Computed values

When the (11-20) surface of MgZnO2 in P3m1 (6.5 Å thick film) is calculated with DFT (PBEsol), the conduction band minimum below the vacuum level is 3.56 eV.
We ran DFT (PBEsol) on HfZr3N4 in Pm-3m and found that its mean density of states in a window of roughly ±0.4 eV centred on EF is 0.322 states/eV per atom, its modulus of rigidity (Hill average) is 161.8 GPa, its isotropic Young's modulus in the Voigt–Reuss–Hill (VRH) scheme is 406.1 GPa, its maximum zone-centre vibrational frequency of the computational cell is 510.5 1/cm, its mixing energy relative to HfN and ZrN in the Fm-3m structure is 2.172 meV atom⁻¹ and its Poisson's ratio (Hill) is 0.255.
When ferroelectric lithium niobate is calculated with DFT (r2SCAN), the bulk modulus B is 117 GPa. Experiment gives it a bulk modulus of 115.4 GPa (single crystal, 298 K, constant E, Reuss value from measured single-crystal elastic constants).
When PbPd2As2 in P4/nmm is calculated with SCAN, the mean density of states in a window of roughly ±0.4 eV centred on EF is 0.443 states/eV per atom.
We ran PET-OMat-S (machine-learned potential) on TaVNbN3 in P3 and found that its bulk modulus B is 286 GPa.
When Hg3B2O6 in R-3c is calculated with PBE+D3(BJ), the average electron effective mass is 1.48 mₑ.
We ran DFT (PBEsol) on Ti6C5N in P-3m1 and found that its mean density of states in a window of roughly ±0.4 eV centred on EF is 0.208 states/eV per atom.
When Al2InGaTe3Se in Immm is calculated with DFT (r2SCAN), the ΔHf is -0.29 eV/atom.
We ran PET-OMat-S (machine-learned potential) on Mg3ZnS3Se in Pmm2 and found that its volume is 23.2 Å^3/atom.
When the (11-20) surface of zinc tin nitride in R3m (10.2 Å thick film) is calculated with DFT (PBE), the ionisation energy is 5.04 eV.
We ran HSE06@PBE on a (11-20) thin film of CaPbTe2 (film thickness ~9 Å, {110}-oriented with respect to the parent cubic axes, S in place of the outermost Te) and found that its conduction band minimum below the vacuum level is 2.81 eV.
When the (10-10) surface of tantalum nitride in P6_3/mmc (10.2 Å thick film) is calculated with DFT (PBE) (remark: doubtful: it includes the strain energy of another functional's geometry), the E_surf is 2.15 J/m².
When Ta substituting for Nb in Nb6AlIn in Pm-3 (16.7% Ta) is calculated with LAK, the mean density of states in a window of roughly ±0.4 eV centred on EF is 1.169 states/eV per atom.
We ran DFT (PBE) on Ti2NF2Br in Pmmm (remark: doubtful: it includes the strain energy of another functional's geometry) and found that its ΔHf is -2.19 eV/atom.
When Sb substituting for S (next to 3 Ta) in TaMoS4 in P-6m2 (1 in 16) is calculated with SevenNet-0 (machine-learned potential) (remark: doubtful: it includes the strain energy of another functional's geometry), the ΔE_sub is 1.41 eV.
We ran DFT (PBEsol) on OsSb2 in Pnnm and found that its volume is 21.3 Å^3/atom. Measurements on it find a volume of 21.26 Å³/atom (diffraction).
We ran DFT (r2SCAN) on the (100) surface of Mg5Se2Te3 in C2/m (9.2 Å film) and found that its conduction band minimum below the vacuum level is 3.32 eV.
When Sn_Ge in PdNiGeSi in Pmm2 (dopant: Sn, 12.5%) is calculated with DFT (PBEsol), the mean density of states in a window of roughly ±0.4 eV centred on EF is 0.286 states/eV per atom.
We ran DFT (PBE) on the (100) surface of rutile rhodium dioxide (11.2 Å thick film) and found that its work function Φ is 6.43 eV.
We ran DFT (PBE) on the (11-20) surface of FeCoNi in P3m1 (4.0 Å film) and found that its mean density of states in a window of roughly ±0.2 eV centred on EF is 1.021 states/eV per atom, its spin polarisation of the electronic states near the Fermi level is -70.03 % and its highest spin magnetic moment among all atomic sites is 2.843 μB.
We ran PBE+D3(BJ) on a freestanding sheet of InGaSSe in R3m (number of layers: 3) (remark: doubtful) and found that its ionisation energy is 6.13 eV.
We ran PBEsol+D3(BJ) on P_Si (next to 1 Ge and 3 Si) in Si2CGe in R3m (1 out of 14) and found that its mean density of states in a window of roughly ±0.4 eV centred on EF is 0.172 states/eV per atom.
When the (11-20) surface of PbCdTe2 in R-3m (4.4 Å film) is calculated with DFT-LDA, the conduction band minimum below the vacuum level is 4.15 eV.
We ran DFT (PBEsol) on NiMoP2 in P6_3/mmc and found that its a-axis lattice constant is 3.313 Å and its c lattice constant is 11.05 Å.
We ran HSE03 on a freestanding sheet of Sc2F3Br3 (remark: doubtful) and found that its conduction band minimum below the vacuum level is 2.63 eV.
When Mg2ZnCd2O5 in Cm is calculated with DFT (PBEsol), the average distance d_avg from Zn to the 4 nearest atoms is 1.987 Å and the average distance d_avg from Cd to the 4 nearest atoms is 2.193 Å.
We ran DFT (PBE) on the (010) surface of SnGeO4 in Cmmm (9.8 Å film) and found that its ionisation energy is 7.14 eV.
When Ti2SiGe in P2_1/m is calculated with DFT (r2SCAN), the calculated electronic band gap is 0.00 eV.
We ran DFT (PBEsol) on the (100) surface of Fe3Co in Pmma (4.0 Å thick film) and found that its work function Φ is 4.86 eV.
When a sheet of HfTiS2Se2 in P2/m (2 layers) is calculated with DFT (PBEsol) (remark: doubtful), the mean density of states in a window of roughly ±0.2 eV centred on EF is 0.115 states/eV per atom.
When a sheet of PdNb2S6 in C2/m (1 layer) is calculated with vdW-DF-cx, the ΔHf is -0.95 eV/atom.
When B2 MnZn in Pm-3m is calculated with DFT (PBE), the mean density of states in a window of roughly ±0.4 eV centred on EF is 0.606 states/eV per atom and the highest spin magnetic moment among all atomic sites is 3.319 μB. In experiments on Mn0.50Zn0.50 (alloy, β1, CsCl type, Pm-3m), the ordered moment is 3.4 μB (for Mn, canted, total Mn moment, neutron diffraction).